Simulation summary

r2SCANh predicts that indium vanadate-III has an isotropic shear modulus of 47.0 GPa, a polycrystalline elastic modulus E of 120 GPa, a polycrystalline Poisson's ratio ν of 0.280, a c$_{11}$ of 225 GPa, a c$_{12}$ of 72.0 GPa and a c$_{13}$ of 80.7 GPa.

r2SCANh gives chalcopyrite copper aluminum disulfide an isotropic shear modulus of 38.1 GPa, a polycrystalline elastic modulus E of 99.8 GPa, a polycrystalline Poisson's ratio ν of 0.309, a c$_{11}$ of 117 GPa, a c$_{12}$ of 68.8 GPa and a c$_{13}$ of 73.0 GPa.

r2SCAN+U gives BiMn2O5 in Pbam an isotropic shear modulus of 72.0 GPa, a polycrystalline elastic modulus E of 185 GPa, a polycrystalline Poisson's ratio ν of 0.287, a c$_{11}$ of 159 GPa, a c$_{12}$ of 105 GPa and a c$_{13}$ of 91.1 GPa.

SCAN predicts that L12 AlZr$_{3}$ has an isotropic shear modulus of 56.9 GPa, a polycrystalline elastic modulus E of 144 GPa, a polycrystalline Poisson's ratio ν of 0.263, a c$_{11}$ of 151 GPa, a c$_{12}$ of 75.9 GPa and a c$_{13}$ of 75.9 GPa. Experiment gives AlZr3 (Pm-3m) a Young's modulus of 135 GPa (L1_2).

r2SCAN0 predicts that cadmium antimonide in Pbca has an isotropic shear modulus of 25.4 GPa, a polycrystalline elastic modulus E of 65.2 GPa, a polycrystalline Poisson's ratio ν of 0.283, a c$_{11}$ of 79.2 GPa, a c$_{12}$ of 36.4 GPa and a c$_{13}$ of 30.2 GPa.

rev-vdW-DF2 gives C15 V$_{2}$Ta in Fd-3m an isotropic shear modulus of 34.6 GPa, a polycrystalline elastic modulus E of 98.2 GPa, a polycrystalline Poisson's ratio ν of 0.419, a c$_{11}$ of 260 GPa, a c$_{12}$ of 174 GPa and a c$_{13}$ of 174 GPa. Experimentally, it has a shear modulus of 47.8 GPa (10 K, resonant ultrasound spectroscopy) and a Poisson's ratio of 0.375 (300 K, resonant ultrasound spectroscopy). Experimentally, V2Ta (alloy, Im-3m) has a Young's modulus of 143.8 GPa (295 K, resonant ultrasound spectroscopy).

PBE0 predicts that half-Heusler PdErSb has an isotropic shear modulus of 51.2 GPa, a polycrystalline elastic modulus E of 131 GPa, a polycrystalline Poisson's ratio ν of 0.281, a c$_{11}$ of 158 GPa, a c$_{12}$ of 70.3 GPa and a c$_{13}$ of 70.3 GPa. Measurements on PdErSb (F-43m) find a Young's modulus of 123 GPa (half-Heusler, polycrystal, spark plasma sintered, PEM).

GGA-PBEsol predicts that tetragonal zinc fluoride has an isotropic shear modulus of 35.7 GPa, a polycrystalline elastic modulus E of 96.6 GPa, a polycrystalline Poisson's ratio ν of 0.354, a c$_{11}$ of 125 GPa, a c$_{12}$ of 95.9 GPa and a c$_{13}$ of 93.7 GPa. As measured, it has a shear modulus of 39.37 GPa (rutile, 296 K, Hill average from single-crystal elastic constants, ultrasonic pulse), a Poisson's ratio of 0.341 (rutile, 298 K, Hill average of single-crystal constants, ultrasonic pulse), a C11 of 125.5 GPa, a C12 of 91.8 GPa and a C13 of 83 GPa.